DFT results

r2SCAN run on scheelite-type SrZnF4, biaxial ε∥ = +1.5%, (100) plane finished: lattice parameter c = 11.80 Å, calculated density = 4.348 g cm⁻³, mean NN distance = 2.020 Å, distance from strontium to the closest atom in its first coordination shell = 2.479 Å, maximum first-shell Sr–neighbour separation r_max = 2.536 Å, lattice strain Δd/d0 of the (100) planes = -1.714 % [lab value: unstrained SrZnF4 (scheelite, I41/a): a = 5.44, c = 11.645 Å]
r2SCAN run on intermetallic Ir2AgZn5 in I4/mmm, -0.5% [100] uniaxial strain finished: lattice parameter c = 7.428 Å, calculated density = 12.12 g cm⁻³, mean NN distance = 2.688 Å, distance from iridium to the closest atom in its first coordination shell = 2.688 Å, maximum first-shell Ir–neighbour separation r_max = 2.756 Å, average Poisson strain = 0.162 %
r2SCAN run on intermetallic SrCaMg2Cu4 in P4/mmm, +1% [100] uniaxial strain finished: lattice parameter c = 26.50 Å, calculated density = 4.515 g cm⁻³, mean NN distance = 2.730 Å, distance from copper to the closest atom in its first coordination shell = 2.463 Å, maximum first-shell Cu–neighbour separation r_max = 2.759 Å, average Poisson strain = -0.360 %
HSE06 run on yttrium scandium oxide (Y3ScO6) in R-3, biaxial ε∥ = +1.5%, (10-10) plane finished: lattice parameter c = 11.12 Å, calculated density = 4.736 g cm⁻³, mean NN distance = 2.164 Å, distance from oxygen to the closest atom in its first coordination shell = 2.113 Å, maximum first-shell O–neighbour separation r_max = 2.369 Å, lattice strain Δd/d0 of the (10-10) planes = -1.144 %
r2SCAN+D3(BJ) run on Pt5S2Se4Te4 in P3m1 (remark: doubtful) finished: lattice parameter c = 25.66 Å
PBEsol run on Cd6InSb in I4/mmm (remark: doubtful) finished: lattice parameter c = 11.57 Å
r2SCAN run on Ba2HgSe2F2 in P-4m2 (remark: doubtful: two programs disagree under PBEsol) finished: lattice parameter c = 9.338 Å
r2SCAN run on Pt2Si in I4/mmm, +3.6% biaxial strain in the (100) plane finished: lattice parameter c = 6.179 Å, calculated density = 14.61 g cm⁻³, mean NN distance = 2.455 Å, distance from silicon to the closest atom in its first coordination shell = 2.455 Å, maximum first-shell Si–neighbour separation r_max = 2.543 Å, lattice strain Δd/d0 of the (100) planes = -4.430 % [lab value: unstrained Pt2Si (I4/mmm): density = 16.268 g/cm³ (X-ray); unstrained Pt2Si (tetragonal, I4/mmm): a = 3.93, c = 5.91 Å]
r2SCAN run on LaNiSb in P63/mmc, +3.6% biaxial strain in the (10-10) plane finished: lattice parameter c = 8.826 Å, calculated density = 7.171 g cm⁻³, mean NN distance = 2.744 Å, distance from antimony to the closest atom in its first coordination shell = 2.531 Å, maximum first-shell Sb–neighbour separation r_max = 2.551 Å, lattice strain Δd/d0 of the (10-10) planes = -3.490 % [lab value: unstrained LaNiSb (P63/mmc): a = 4.406, c = 8.396 Å (X-ray powder diffraction)]
r2SCAN run on CuSiP2 in I-42d, -2.4% [100] uniaxial strain finished: lattice parameter c = 10.26 Å, calculated density = 3.612 g cm⁻³, mean NN distance = 2.254 Å, distance from silicon to the closest atom in its first coordination shell = 2.254 Å, maximum first-shell Si–neighbour separation r_max = 2.261 Å, average Poisson strain = 1.111 %
PBEsol run on ErLa2O4Cl in P4/mmm (remark: not the ground state; doubtful: the run may have ended in a false, metastable or unconverged electronic or spin state) finished: lattice parameter c = 9.031 Å
r2SCAN run on AgCu in P4/mmm, +2% uniaxial strain along [100] finished: lattice parameter c = 3.586 Å, calculated density = 9.824 g cm⁻³, mean NN distance = 2.694 Å, distance from copper to the closest atom in its first coordination shell = 2.694 Å, maximum first-shell Cu–neighbour separation r_max = 2.866 Å, average Poisson strain = -0.782 % [lab value: unstrained AgCu (amorphous): density = 9.75 g/cm³ (metallic glass)]
r2SCAN+D3(BJ) run on zirconium telluride (ZrTe2) in P63mc, +1.2% [11-20] uniaxial strain finished: lattice parameter c = 13.69 Å, calculated density = 6.048 g cm⁻³, mean NN distance = 2.900 Å, average Poisson strain = -0.265 % [lab value: unstrained ZrTe2 (P-3m1): density = 6.38 g/cm³]
HSE06 run on Ga2Se3 in P61, +1% biaxial strain in the (10-10) plane finished: lattice parameter c = 19.28 Å, calculated density = 4.828 g cm⁻³, mean NN distance = 2.386 Å, distance from selenium to the closest atom in its first coordination shell = 2.337 Å, maximum first-shell Se–neighbour separation r_max = 2.487 Å, lattice strain Δd/d0 of the (10-10) planes = -0.544 %
r2SCAN+D3(BJ) run on S in Pnnm, biaxial ε∥ = +3%, (001) plane (remark: doubtful) finished: lattice parameter c = 14.39 Å, lattice strain Δd/d0 of the (001) planes = -1.009 % [lab value: S (Pnnm): a = 4.725, b = 9.104, c = 14.532 Å (diffraction, on the paper's own axes)]
r2SCAN+D3(BJ) run on phenanthrene (C14H10), at 1 GPa (remark: doubtful: two programs disagree under rVV10) finished: lattice parameter c = 9.085 Å, volume strain εV = -6.991 % [lab value: C14H10 (P21): a = 8.472, b = 6.166, c = 9.467 Å (on the paper's own axes)]